Computed values

According to PBEsol, Na$_2$LiCoH$_6$ (space group Fm$\bar{3}$m) has a Hill-averaged Poisson ratio of 0.174, a speed of sound (longitudinal, polycrystalline) of 6.334 km/s, a shear sound speed (polycrystalline) of 3.979 km/s and a θ$_D$^el of 639.6 K.
At the r²SCAN+D3(BJ) level, Mo2NbVSe8 (space group Pmm2) shows a Hill-averaged Poisson ratio of 0.243.
At the HSE06 level, Ba$_2$ZrTaO$_6$ (space group Fm$\bar{3}$m) shows a Hill-averaged Poisson ratio of 0.278, a speed of sound (longitudinal, polycrystalline) of 6.345 km/s, a shear sound speed (polycrystalline) of 3.521 km/s and a θ$_D$^el of 482.6 K.
At the PBEsol level, Ga$_4$PBi$_3$ (space group P$\bar{4}$3m) shows a Hill-averaged Poisson ratio of 0.296, a speed of sound (longitudinal, polycrystalline) of 3.401 km/s, a shear sound speed (polycrystalline) of 1.832 km/s and a θ$_D$^el of 199.6 K.
At the HSE06 level, ScZrCoZn (space group F-43m) shows a Hill-averaged Poisson ratio of 0.298.
At the PBEsol level, Co3Tl2O8 (space group C2/m) shows a Hill-averaged Poisson ratio of 0.336, a speed of sound (longitudinal, polycrystalline) of 5.293 km/s, a shear sound speed (polycrystalline) of 2.634 km/s and a θ$_D$^el of 395.3 K.
According to r2SCAN, Cu3Au-type HfIr$_3$ has a Hill-averaged Poisson ratio of 0.265, a speed of sound (longitudinal, polycrystalline) of 5.092 km/s, a shear sound speed (polycrystalline) of 2.879 km/s and a θ$_D$^el of 383.8 K.
At the r2SCAN level, LiMnPt2Sn2 (space group P-4m2) shows a Hill-averaged Poisson ratio of 0.386, a speed of sound (longitudinal, polycrystalline) of 3.698 km/s, a shear sound speed (polycrystalline) of 1.596 km/s and a θ$_D$^el of 198.5 K.
At the PBEsol level, A15 trimolybdenum silicide shows a Hill-averaged Poisson ratio of 0.278, a speed of sound (longitudinal, polycrystalline) of 7.055 km/s, a shear sound speed (polycrystalline) of 3.910 km/s and a θ$_D$^el of 533.5 K. In the lab, it shows a Debye temperature of 450 K.
At the PBEsol level, LuAlH6 (space group Fm-3m) shows a Hill-averaged Poisson ratio of 0.282, a speed of sound (longitudinal, polycrystalline) of 4.981 km/s, a shear sound speed (polycrystalline) of 2.744 km/s and a θ$_D$^el of 385.6 K.
According to r2SCAN, Ti$_3$Pt (space group Pm$\bar{3}$n) has a Hill-averaged Poisson ratio of 0.346, a speed of sound (longitudinal, polycrystalline) of 5.267 km/s, a shear sound speed (polycrystalline) of 2.553 km/s and a θ$_D$^el of 340.1 K.
According to r2SCAN, Sc$_2$Mn$_2$PbSi (space group Imma) has a Hill-averaged Poisson ratio of 0.237, a speed of sound (longitudinal, polycrystalline) of 5.021 km/s, a shear sound speed (polycrystalline) of 2.947 km/s and a θ$_D$^el of 360.7 K.
According to r²SCAN+D3(BJ), gallium(II) sulfide (space group C2/m) (remark: doubtful) has a Hill-averaged Poisson ratio of 0.237.
At the PBEsol level, NaCl-type lanthanum monotelluride shows a Hill-averaged Poisson ratio of 0.335, a speed of sound (longitudinal, polycrystalline) of 3.740 km/s, a shear sound speed (polycrystalline) of 1.863 km/s and a θ$_D$^el of 194.1 K. Experimentally, it has a Debye temperature of 175 K (calorimetric, low-temperature specific heat).
At the HSE06 level, Sr$_2$ZrMnO$_6$ (space group Fm$\bar{3}$m) (remark: not the ground state) shows a Hill-averaged Poisson ratio of 0.246, a speed of sound (longitudinal, polycrystalline) of 7.682 km/s, a shear sound speed (polycrystalline) of 4.455 km/s and a θ$_D$^el of 638.0 K.
At the r2SCAN level, aluminum antimonide (space group F$\bar{4}$3m) shows a Hill-averaged Poisson ratio of 0.256, a speed of sound (longitudinal, polycrystalline) of 4.862 km/s, a shear sound speed (polycrystalline) of 2.784 km/s and a θ$_D$^el of 298.2 K. In the lab, AlSb (F-43m) shows a Poisson's ratio of 0.268 (isotropic average of measured elastic constants), a longitudinal speed of sound of 4.91 km/s, a transverse speed of sound of 2.84 km/s and a Debye temperature of 292 K.
According to r2SCAN, FeCoNi$_3$ (space group Cm) has a Hill-averaged Poisson ratio of 0.302, a speed of sound (longitudinal, polycrystalline) of 6.137 km/s, a shear sound speed (polycrystalline) of 3.266 km/s and a θ$_D$^el of 491.0 K.
According to PBEsol, RuCoNiCu$_2$Al$_5$ (space group Amm2) has a Hill-averaged Poisson ratio of 0.287, a speed of sound (longitudinal, polycrystalline) of 6.594 km/s, a shear sound speed (polycrystalline) of 3.604 km/s, a θ$_D$^el of 517.4 K and a spin polarization near E$_F$ of -0.14 %.
At the HSE06 level, Pd$_2$AgSn (space group Fm$\bar{3}$m) shows a Hill-averaged Poisson ratio of 0.407.
According to r2SCAN, CoPt$_2$Ni$_9$ (space group P$\bar{3}$m1) has a Hill-averaged Poisson ratio of 0.292, a speed of sound (longitudinal, polycrystalline) of 5.463 km/s, a shear sound speed (polycrystalline) of 2.962 km/s and a θ$_D$^el of 435.3 K.
According to r2SCAN, Fe$_5$Co$_4$Si$_3$ (space group Imm2) has a Hill-averaged Poisson ratio of 0.280, a speed of sound (longitudinal, polycrystalline) of 7.276 km/s, a shear sound speed (polycrystalline) of 4.023 km/s and a θ$_D$^el of 603.6 K.
According to PBEsol, Zr4Fe2As3 (space group Amm2) has a Hill-averaged Poisson ratio of 0.285, a speed of sound (longitudinal, polycrystalline) of 5.696 km/s, a shear sound speed (polycrystalline) of 3.123 km/s and a θ$_D$^el of 407.8 K.
According to PBEsol, Ti3SnC (space group Pm-3m) has a Hill-averaged Poisson ratio of 0.378, a speed of sound (longitudinal, polycrystalline) of 5.968 km/s, a shear sound speed (polycrystalline) of 2.643 km/s and a θ$_D$^el of 361.9 K.
According to PBEsol, TaVCrCo (space group I4/mmm) has a Hill-averaged Poisson ratio of 0.359, a speed of sound (longitudinal, polycrystalline) of 5.272 km/s, a shear sound speed (polycrystalline) of 2.471 km/s and a θ$_D$^el of 352.6 K.
According to HSE06, A-site-ordered perovskite YMn3Al4O12 (remark: not the ground state) has a Hill-averaged Poisson ratio of 0.235, a speed of sound (longitudinal, polycrystalline) of 9.284 km/s, a shear sound speed (polycrystalline) of 5.463 km/s and a θ$_D$^el of 861.5 K.
At the PBEsol level, Cr$_2$Co$_3$Ir$_3$ (space group Fmmm) (remark: doubtful) shows a Hill-averaged Poisson ratio of 0.193, a speed of sound (longitudinal, polycrystalline) of 5.845 km/s, a shear sound speed (polycrystalline) of 3.605 km/s and a θ$_D$^el of 516.7 K.
According to HSE06, Ti$_6$W$_3$Co$_2$Ni (space group Cmmm) has a Hill-averaged Poisson ratio of 0.372, a speed of sound (longitudinal, polycrystalline) of 5.221 km/s, a shear sound speed (polycrystalline) of 2.357 km/s and a θ$_D$^el of 324.6 K.
At the PBEsol level, Sc$_6$Ga$_2$N (space group Fm$\bar{3}$m) shows a Hill-averaged Poisson ratio of 0.220, a speed of sound (longitudinal, polycrystalline) of 6.188 km/s, a shear sound speed (polycrystalline) of 3.709 km/s and a θ$_D$^el of 464.3 K.
According to PBEsol, Ti$_6$PdSb (space group Pm$\bar{3}$) has a Hill-averaged Poisson ratio of 0.297, a speed of sound (longitudinal, polycrystalline) of 5.838 km/s, a shear sound speed (polycrystalline) of 3.136 km/s and a θ$_D$^el of 411.2 K.
At the PET-OMat-S (machine-learned potential) level, CoMgIn$_3$ (space group Pm$\bar{3}$m) shows a Hill-averaged Poisson ratio of 0.355.
According to r2SCAN, B1 lutetium monosulfide has a Hill-averaged Poisson ratio of 0.305, a speed of sound (longitudinal, polycrystalline) of 4.463 km/s, a shear sound speed (polycrystalline) of 2.363 km/s and a θ$_D$^el of 293.3 K.
According to r2SCAN, Ni$_5$PdAgBi (space group Amm2) has a Hill-averaged Poisson ratio of 0.349, a speed of sound (longitudinal, polycrystalline) of 4.504 km/s, a shear sound speed (polycrystalline) of 2.168 km/s and a θ$_D$^el of 304.6 K.